DFT results

We ran a calculation of effective masses (r2SCAN on HSE06's structure, without spin-orbit coupling) on LiMgGaTeO₆ (R3) and found that its maximum eigenvalue of the hole effective-mass tensor is 6.43 m_0, its VB1–VB2 splitting at the VBM is 0.10 eV and its minimum same-k energy spacing from the lowest conduction band to the next near the conduction band minimum in r²SCAN is 4.63 eV. We ran r2SCAN+rVV10 on BaIn₂Po₄ (I422) and found that its computed band gap Eg is 0.51 eV. When YCd3 (Cmcm) is calculated with r2SCAN meta-GGA, the computed band gap Eg is 0.00 eV. We ran DFT (PBEsol) on NbCoP₂ (P6̄m2) and found that its V/N is 13.5 Å^3/atom. We ran r2SCAN meta-GGA on YAgAl₃ (I4̄m2) and found that its room-temperature resistivity is 13.7 micro-ohm cm. When LiBeSb (R3m) is calculated with r2SCAN+rVV10, the V/N is 16.8 Å^3/atom. Measurements on LiBeSb (P63mc) find a volume of 16.78 Å³/atom (diffraction). When NaBrCl₄ (P4/mbm) is calculated with r2SCAN meta-GGA (remark: without LO-TO splitting), the ω_max(Γ) is 294 1/cm. We ran r2SCAN+rVV10 on KSi2BO6 (I41/a) and found that its calculated density is 2.71 g/cc, its energy above the convex hull of competing phases is 12 meV/atom and its E_coh is 6.27 eV/atom. We ran Boltzmann equation in PET-MAD, on a structure that the potential relaxed and DFT didn't on K2WO4 (Fd-3m) (temperature: 300) and found that its relative weight of the Wigner coherence term in κ_lat at 300 K (BTE with an ML interatomic potential) is 18 %, its relative contribution of four-phonon processes to the scattering of heat-carrying modes at 300 K, from the Boltzmann transport equation with a machine-learned potential is 14 % and its phonon mean free path at 50% cumulative lattice thermal conductivity at 300 K (BTE, machine-learning potential) is 9.8 nm. When potassium trichloride (Pa3̄) is calculated with r2SCAN+rVV10, the V/N is 28.0 Å^3/atom. When RbNi₂Se₃ (R3̄m) is calculated with r2SCAN meta-GGA, the net spin moment is 0.00 Bohr magnetons per atom. We ran HSE06 hybrid DFT on Na2TeO4 (Imma) and found that its computed band gap Eg is 3.35 eV. We ran r2SCAN meta-GGA on disodium cyanamide (C2/m) and found that its net spin moment is 0.00 Bohr magnetons per atom. When L-antimony(III) oxyfluoride (Pnma) is calculated with r2SCAN+D4, the E_form is -1.93 eV/atom. We ran r2SCAN meta-GGA on ZrNbB₄ (P6/mmm) and found that its calculated density is 6.47 g/cc, its energy above the convex hull of competing phases is -2 meV/atom, its E_coh is 7.06 eV/atom and its total density of states (TDOS) at EF is 0.23 per eV per atom. We ran r2SCAN, of the electrons alone, at long wavelengths on Na₄SrAs₂ (R3̄m) and found that its birefringence magnitude is 0.087 and its optical refractive index is 2.707.